Computed values

* In2GaPAs2 (P3m1): PET-OMAD-S (machine-learned potential) K_0 59 GPa
* C14 TiMn2, +2.4% biaxial strain in the (0001) plane: MACE-MPA-0 (machine-learned potential) cell volume per atom 13 Å³/atom [expt.: unstrained TiMn2 (P63/mmc): volume = 13.38 Å³/atom (diffraction)]
* Mn2AsBr (P3m1), at 3 GPa: rVV10 volume change -10.53 %
* MgZn5O6 (P-3m1), -3% uniaxial strain along [11-20], other dimensions held: rigid-ion Morse (force field) energy difference ΔE with respect to the unstrained lattice 9.438 meV atom⁻¹, applied uniaxial stress (σ > 0 for tension) -11.47 GPa
* AgAl3 (C2/m), -1.6% biaxial strain in the (001) plane: DFT-PBEsol maximum first-shell Al–neighbour separation r_max 2.875 angstrom, strain along the (001) plane normal 1.752 %
* WMoO6 (P4mm), +1.6% uniaxial strain along [100], other dimensions held: BLYP energy difference ΔE with respect to the unstrained lattice 3.360 meV atom⁻¹, applied uniaxial stress (σ > 0 for tension) 4.603 GPa
* Sn2SeTe, atomically thin sheet, +2% biaxial strain in its plane: GLLB-SC (remark: doubtful) hole conductivity effective mass (directional harmonic mean) 0.114 mₑ
* WMoS2Te2 (Cm): GW (G₀W₀@PBEsol) calculated lowest direct bandgap 1.468 eV
* In2GaP3 (Imm2), -0.75% uniaxial strain along [100]: PBE+SOC hole conductivity effective mass (directional harmonic mean) 0.175 mₑ
* IrCuAl2 (P4/mmm), -3% biaxial strain in the (100) plane: DFT-PBE DOS within ~0.2 eV of E_F 0.341 states/eV per atom, energy difference ΔE with respect to the unstrained lattice 14.47 meV atom⁻¹, avg. in-plane stress (+ = tension) -3.136 GPa
* Al4SbAs2P (P-42m), on the lattice of Ga4SbAs2P: DFT-PBE hole conductivity effective mass (directional harmonic mean) 0.219 mₑ
* LiCaP (P-62m): PET-OMAD-S+D3(BJ) (machine-learned potential) cell volume per atom 18 Å³/atom
* CoFeTiO5 (Cm): PET-OMat-S (machine-learned potential) Voigt–Reuss–Hill shear modulus 72.71 GPa, Young's modulus (Voigt–Reuss–Hill average) 190.1 GPa, VRH Poisson's ratio 0.307, polycrystalline P-wave velocity 7.581 km s⁻¹, aggregate shear-wave velocity V_S 4.000 km s⁻¹, Θ_D (elastic) 597.2 K
* GeSi3 (P-4m2), +3.6% biaxial strain in the (100) plane, other dimensions held: GFN1-xTB (tight binding) energy difference ΔE with respect to the unstrained lattice 30.41 meV atom⁻¹, avg. in-plane stress (+ = tension) 5.272 GPa
* TaWC2 (R-3m), -1.5% biaxial strain in the (10-10) plane: DFT-PBEsol cell volume per atom 10 Å³/atom
* Cs3NbO8 (I-42m): MACE-MPA-0 (machine-learned potential) lowest zone-center optical phonon frequency (negative if imaginary) 49.47 1/cm
* TlGaSeTe (P-6m2): r²SCAN+D3(BJ) ΔE_f -0.3 eV per atom
* Y2LuScO6 (P3m1), P3m1 order with 10% unlike pairs: SevenNet-l3i5 (machine-learned potential) ΔE_f -3.5 eV per atom
* BaSrHfTiO6 (Pmm2): DFT-PBEsol (remark: doubtful) hole conductivity effective mass (directional harmonic mean) 1.234 mₑ
* LaYAl2O6 (R32), -1% uniaxial strain along [0001]: DFT-r2SCAN calculated lowest direct bandgap 5.085 eV
* PdNi3Ge4 (Pm), -0.75% uniaxial strain along [001]: DFT-PBEsol cell volume per atom 14 Å³/atom
* NbWTaSi6 (I4mm): DFT-r2SCAN cell volume per atom 14 Å³/atom
* GaB3N3P (Cm): MACE-MPA-0+D3(BJ) (machine-learned potential) (remark: without LO-TO splitting) ω_max(Γ) 1050 1/cm
* PdCrO2 (C2/m), -3% uniaxial strain along [010]: HSE03 largest local magnetic moment (spin contribution) 2.321 Bohr magnetons [expt.: unstrained PdCrO2 (delafossite, R-3m): ordered moment = 2.2 μB (single crystal, for Cr, 2 K, single-crystal neutron diffraction)]
* Nb3CrN4 (Imm2), -0.5% biaxial strain in the (010) plane: DFT-PBEsol calculated band gap 0.0 eV
* Ba3SrNb2O9 (P-3m1): AM05 calculated lowest direct bandgap 3.041 eV
* CdSc4Te7 (P-3m1): rev-vdW-DF2 cell volume per atom 30 Å³/atom
* alpha-berlinite (AlPO4): DFT-PBE cell volume per atom 14 Å³/atom [expt.: volume = 12.86 Å³/atom (diffraction)]
* 8H-SiC, +1% biaxial strain in the (0001) plane: PET-MAD-S 1.6 (machine-learned potential) energy difference ΔE with respect to the unstrained lattice 3.479 meV atom⁻¹, avg. in-plane stress (+ = tension) 5.293 GPa
* Li2AgNbO4 (P-6m2): DFT-PBEsol DOS within ~0.2 eV of E_F 0.188 states/eV per atom
* CuPt-ordered GaAlAs2, at 0.5 GPa: DFT-PBE lattice parameter along the a axis 4.050 angstrom, unit-cell parameter c 19.83 angstrom, D_calc 4.361 g/cm^3, average nearest-neighbour interatomic distance 2.477 angstrom, smallest first-neighbour distance of aluminum 2.475 angstrom, maximum first-shell Al–neighbour separation r_max 2.477 angstrom
* cubic TiAl3: PET-OMat-S (machine-learned potential) cell volume per atom 16 Å³/atom